Computed values

Formula & Space group & Case & Functional & Remark & Result & experiment \\
\hline
strontium vanadium tin sulfide Sr2VSnS6 & P-3m1 & - & MACE-MPA-0 (machine-learned potential) & - & lowest zone-center optical phonon frequency (negative if imaginary) -79.60 cm^-1 & - \\
indium aluminum oxide InAlO3 & R32 & -0.5% (0001) biaxial strain & DFT-PBEsol & - & strain energy 0.730 meV/atom; avg. in-plane stress (+ = tension) -2.107 GPa & - \\
chromium niobium oxide CrNbO4 & Cmmm & - & MACE-MPA-0 (machine-learned potential) & - & Hill-averaged shear modulus GH 90.38 GPa; Young's modulus E in the Hill approximation 237.2 GPa; Voigt-Reuss-Hill Poisson ratio ν_VRH 0.312; aggregate compressional wave velocity VP 8.057 km/s; polycrystalline transverse sound velocity 4.211 km/s; Debye temperature ΘD from the average sound velocity 624.2 K & CrNbO4 (alloy, P42/mnm): shear modulus 100 GPa, Young's modulus 253 GPa \\
Zn2PBr & - & isolated sheet, uniaxially strained by +0.75% along a shortest lattice vector & PBEsol+D3 & - & strain energy 0.328 meV/atom; σ2D (uniaxial, tensile positive) 0.409 N/m & - \\
Fe3ZnC & Pm-3m & -0.8% biaxial strain in the (001) plane & DFT (LDA) & - & electronic DOS in a window of about ±0.2 eV centered on the Fermi energy 0.657 states/eV per atom; spin polarization near EF -75.51 %; largest atomic spin magnetic moment 1.497 μB; strain energy 2.235 meV/atom; avg. in-plane stress (+ = tension) -4.691 GPa & - \\
Pt-Ag-Cu compound Pt2AgCu5 & Cmmm & -0.75% (010) biaxial strain & DFT-PBEsol & - & maximum distance from Ag to its first-shell neighbors 2.746 Å; lattice strain Δd/d0 of the (010) planes 1.110 % & - \\
TiVCN & P4/mmm & [001] axis strained uniaxially by +2% & DFT-PBEsol & - & computed bandgap energy 0.00 eV & - \\
tungsten vanadium nitride W4VN5 & I4/m & under 4.5 GPa pressure & DFT-PBEsol & - & cell length a 6.817 Å; lattice parameter c 4.214 Å; density 14.52 g/cm³; mean nearest-neighbour distance 2.092 Å; shortest W–X distance (X in the first shell) 2.128 Å; maximum distance from W to its first-shell neighbors 2.299 Å & - \\
La2YLuO6 & Pm & -3% uniaxial strain along [001] & rev-vdW-DF2 & - & computed bandgap energy 4.03 eV & - \\
Ga3As2Sb & P3m1 & - & RPBE & - & computed bandgap energy 0.00 eV & - \\
NbTa3P4 & Pm & - & DFT-PBE & - & cell length a 6.046 Å; unit-cell parameter b 3.359 Å; lattice parameter c 6.419 Å; density 9.676 g/cm³; mean nearest-neighbour distance 2.498 Å; lattice angle β of the conventional cell 90.02 degrees & - \\
tantalum vanadium oxide TaVO5 & I4mm & - & LAK & doubtful: it includes the strain energy of another functional's geometry & ΔHf -2.67 eV/atom & - \\
NbBi & I41md & +0.8% biaxial strain in the (001) plane & PET-MAD-S 1.6 (machine-learned potential) & without LO-TO splitting & top zone-centre optical mode 219 cm^-1 & - \\
BaCl2 & Pnma & -2.25% biaxial strain in the (100) plane, other dimensions held & DFT-PBEsol & - & εs 9.1 & unstrained BaCl2 (Pnma): static permittivity 9.81 (298 K) \\
barium manganese rhenium antimonide Ba2MnReSb4 & I-4m2 & +1.5% [110] uniaxial strain, lateral dimensions fixed & DFT-PBE & - & magnetization M 0.33 μB/atom & - \\
titanium molybdenum nitride TiMoN2 & P-6 & -1.5% [1-100] uniaxial strain, lateral dimensions fixed & PET-OMat-S (machine-learned potential) & - & strain energy 3.203 meV/atom; uniaxial stress (tension positive) -6.692 GPa & - \\